DFT results

| formula | space group | case | theory | calculated smallest direct gap [eV] | observed |
|---|---|---|---|---|---|
| Sb₂Se₂Te | #160 | ultrathin sheet, number of layers: 2 | HSE06@PBE | 0.629 | - |
| (112̄0)-oriented YLuO₃ surface | #156 | 5.5 Å thick layer | HSE06@PBE | 3.877 | - |
| (001)-oriented BaTeO₃ surface | #11 | 20.3 Å thick layer | HSE06@PBE | 3.885 | bulk BaTeO3 (P21/m): smallest direct gap = 3.8 eV (powder, diffuse reflectance) |
| Al₆As₅P | #157 | - | HSE06 | 2.528 | - |
| (112̄0)-oriented MgGeN₂ surface | #156 | 16.0 Å thick layer | PBE0@PBE | 2.540 | MgGeN2 (Pna21): band gap = 4.28 eV (film, optical transmittance) |
| CaMg₂Bi₂ | #164 | - | PBE0@PBE | 1.710 | - |
| (112̄0)-oriented MoSi₃C₄ surface | #156 | 6.2 Å thick layer | PBEsol | 0.310 | - |
| ordered Na₀.₅Li₀.₅Cl | #123 | - | revPBE | 5.885 | - |
| MoSTe | #160 | - | LDA | 1.495 | - |
| (010)-oriented ordered Zr₀.₅Ti₀.₅S₂ surface | #11 | 5.5 Å thick layer | HSE06 | 1.341 | - |
| (112̄0)-oriented SnCdSeTe surface | #160 | 4.3 Å thick layer | r2SCAN+SOC | 2.144 | - |
| Cs₂NiF₆ | #225 | - | PBEsol | 1.779 | - |
| (110)-oriented Ga₃P₂As surface | #36 | 11.4 Å thick layer | HSE06@PBE | 2.415 | - |
| (0001)-oriented 2H-Ge surface | - | hydrogen-terminated film, 13.4 Å thick | HSE06 | 0.604 | - |
| MgCd₂Cl₆ | #162 | - | PBE+D3(BJ) | 3.844 | - |
| α-quartz SiO₂ | #152 | - | revTPSS | 6.334 | SiO2 (P42/mnm): optical gap = 8.75 eV (single crystal, 290 K, optical absorption threshold) |
| (100)-oriented InGaAlAs₃ surface | #44 | 10.3 Å thick layer | LDA | 1.004 | - |
| GaAlN2 | R3m | - | HSE06@PBE | 4.028 | - |
| (112̄0)-oriented hexagonal CdTe surface | #186 | 6.9 Å thick layer | HSE06 | 2.659 | CdTe (P63mc): band gap = 1.47 eV (film, UV-Vis absorption) |
| LuCuNI | #156 | - | PBEsol | 1.276 | - |
| tetragonal scheelite BiVO4 | I41/a | - | LDA | 2.080 | - |
| (110)-oriented AlAs surface | - | 10.1 Å thick layer | HSE06 | 1.939 | bulk AlAs (zincblende, F-43m): smallest direct gap = 2.95 eV (300 K) |
| (001)-oriented rocksalt CdO surface | - | 11.8 Å thick layer | HSE06 | 2.339 | bulk CdO (Fm-3m): smallest direct gap = 2.28 eV |
| chalcopyrite AgGaSe2 | I-42d | (110) surface, 4.2 Å film | HSE06 | 3.330 | bulk AgGaSe2 (chalcopyrite, I-42d): band gap = 1.8 eV (298 K) |
| Sr2ZrTiO6 | I4/m | (100) surface, 8.4 Å film | B3LYP | 4.808 | - |
| Bi3SbSeTe5 | Cm | sheet, 2 layers | HSE06 | 0.807 | - |
| Tl2O | R-3m | sheet, 2 layers | rev-vdW-DF2 | 0.751 | - |
| (101̄0)-oriented LiSbTe₂ surface | #164 | 7.4 Å thick layer | PBEsol | 0.940 | - |
| ordered Hg₀.₅Zn₀.₅S | #156 | - | HSEsol | 1.391 | - |
| Cd2SSe | P3m1 | (11-20) surface, 4.3 Å film | HSE06@PBE | 3.078 | - |
| rock-salt LiCl | Fm-3m | (110) surface, 9.1 Å film | HSE06@PBE | 6.271 | bulk LiCl (Fm-3m): band gap = 9.4 eV |